formula & symmetry & theory & result & experiment \\
\hline
MgIn2GeO6 & R3 & SevenNet-l3i5 (machine-learned potential) & shear modulus (VRH average) 72.06 GPa; isotropic Young's modulus in the Voigt–Reuss–Hill (VRH) scheme 185.2 GPa; stiffness matrix element C11 278.1 GPa; stiffness matrix element C12 124.5 GPa; stiffness matrix element C13 76.42 GPa; stiffness matrix element C33 206.6 GPa & - \\
rutile hafnium(IV) oxide & P42/mnm & SCAN & shear modulus (VRH average) 114.4 GPa; isotropic Young's modulus in the Voigt–Reuss–Hill (VRH) scheme 296.3 GPa; stiffness matrix element C11 303.8 GPa; stiffness matrix element C12 211.1 GPa; stiffness matrix element C13 164.0 GPa & HfO2 (P21/c): shear modulus 109.2 GPa (powder, sonic resonance at room temperature); HfO2 (phase not stated): Young's modulus 220 GPa \\